Calculated properties

Calculations on Ru4CuAl5 (P4/mmm) with optB88-vdW yield an electronic density of states near the Fermi level (within about 0.2 eV) of 0.571 states/eV per atom.
Calculations on rhombohedral KIrF6 (R-3m) with DFT-HSE06 yield a net magnetization of 0.2 μB/atom.
With DFT-PBEsol, we obtain for trigonal RaPbSeO6 (P312) a bulk elastic modulus of 85 GPa.
In experiments on unstrained AlP (F-43m), the smallest direct gap is 3.56 eV (300 K). With DFT-HSE06, we obtain for cubic AlP ([110] axis strained uniaxially by +1%) a theoretical minimum direct energy gap of 4.104 eV.
When Fe2B (I4/mcm) is measured, the ordered moment is 1.9 μB (tetragonal CuAl2-type, for Fe). Calculations on tetragonal Fe2B (I4/mcm) with r²SCAN+rVV10 yield an electronic density of states near the Fermi level (within about 0.2 eV) of 0.468 states/eV per atom, a spin polarization near EF of -51.49 % and a largest single-site spin moment (m_max) of 2.483 μ_B.
With PET-OMat-S (machine-learned potential), we obtain for tetragonal ordered LaHg0.75Zn0.25 (P4/mmm) (external pressure of 8 GPa) (remark: without LO-TO splitting) a highest phonon wavenumber at q = 0 (without LO–TO splitting) of 141 cm⁻¹.
Calculations on tetragonal ordered Cd0.5Hg0.5S (P-4m2) with DFT-PBEsol yield a c-axis phonon thermal conductivity κph at T = 300 K of 1.742 W/m·K.
With GFN1-xTB (tight binding), we obtain for trigonal Ge3C (P3m1) an elastic constant C44 of 34.32 GPa, a νH of 0.350, a Vickers hardness (empirical model) of 4.777 GPa, a longitudinal sound velocity vl (polycrystalline) of 5.160 km/s, a transverse acoustic velocity vT in polycrystalline form of 2.480 km/s and a Debye temperature derived from elastic moduli of 313.6 K.
Calculations on Ag2CdSiSe4 (I-42m) (-1% uniaxial strain along [001]) with DFT-r2SCAN yield an E_strain of 0.240 meV per atom and a uniaxial stress σ (positive in tension) of -0.302 GPa.
Calculations on triclinic In2SnTe4S (P1) with B1WC yield a theoretical band gap of 1.0 eV.
With DFT-PBEsol, we obtain for monoclinic Sr2CaSnTe2Se2 (P2/m) ([001]–[010] shear strain: +2.4%) an average ε∞ of 7.936 and a n∞ (orientational average) of 2.817.
Calculations on orthorhombic InAsO4 (Cmcm) with DFT-HSE06 yield a theoretical minimum direct energy gap of 3.715 eV.